Calculated properties

Compound & Symmetry & System & Method & Remark & Theoretical band-gap energy [eV] & experimental value \\
\hline
GaInN2 & P3m1 & - & WC & - & 0.27 & In0.5Ga0.5N (alloy, wurtzite, P63mc): band gap 1.75 eV (film, 295 K, optical absorption) \\
orthorhombic Hf$_2$ZrTiO$_8$ & C222 & - & WC & - & 3.00 & - \\
(110) zincblende gallium nitride surface & - & 8.1 Å thick film & GGA-PBEsol & - & 1.53 & bulk GaN (β, F-43m): band gap 3.23 eV (300 K, direct) \\
(110) orthorhombic Fe$_2$PtPd surface & Pmmm & 4.3 Å thick film & WC & - & 0.00 & - \\
calcium & - & (110) surface slab, ca. 10 Å thick, outermost calcium exchanged for barium & PW91 & - & 0.00 & - \\
α-germanium selenide & Pnma & 2D slab, 2-layer-thick film & HSE06@PBE & - & 1.56 & GeSe (Pnma): band gap 1.26 eV (nanostructure, 4 layers, diffuse reflectance) \\
(0001) phenacite-type germanium nitride surface & - & 4.6 Å thick film & HSE & - & 1.43 & - \\
YVO4 & I41/amd & (110) surface, 10.1 Å film & HSE & - & 4.28 & bulk YVO4 (zircon, I41/amd): band gap 3.8 eV (single crystal, optical absorption and reflectance) \\
orthorhombic SnGeSe$_2$ & Pmc2$_1$ & - & HSE06@PBE & - & 1.10 & - \\
B2NAs & P3m1 & - & mBJ & doubtful: so small a gap may close between the k-points & 0.04 & - \\
MgZnO$_2$ & - & (001) surface slab, ca. 11 Å thick, outermost zinc exchanged for copper & GGA-PBE & - & 0.00 & - \\
TaAl12 & - & (001) film, about 8 Å thick & DFT-LDA & - & 0.00 & - \\
monoclinic Mg$_4$ZnO$_5$ & C2/m & - & HSE06@PBE & - & 5.41 & - \\
sodium chloride & - & (001) surface slab, ca. 14 Å thick, outermost sodium exchanged for lithium & HSE06@PBE & - & 6.26 & - \\
(100) orthorhombic HfZrCN surface & Pmn2$_1$ & 8.1 Å thick film & GGA-PBE & - & 0.00 & - \\
Sb$_8$Te$_3$S$_9$ & - & 2D slab & PBE0@PBE & - & 2.14 & - \\
Sn$_2$NBr & - & 2D slab & HSEsol & - & 1.06 & - \\
orthorhombic GaAl$_2$P$_2$As & Imm2 & - & HSE06@PBE & - & 2.21 & - \\
tetragonal MoWO$_6$ & P4mm & - & HSE06@PBE & - & 1.79 & - \\
orthorhombic Y$_2$AlSi$_2$ & Immm & - & r²SCAN & - & 0.00 & - \\
monoclinic MoWS$_4$ & C2/m & - & AM05 & - & 0.80 & MoWS4 (alloy, P63/mmc): band gap 1.4 eV (photoluminescence at ambient conditions) \\
(110) cubic boron phosphide surface & - & 16.1 Å thick film & GGA-PBE & - & 0.40 & bulk BP (F-43m): band gap 2.0 eV (298 K) \\
ZrSn2S6 & C2/m & sheet, 2 layers & r2SCAN+D3(BJ) & - & 1.26 & - \\
monoclinic Cs$_2$SnBrCl$_2$I$_3$ & Cm & - & GGA-PBE & - & 0.75 & - \\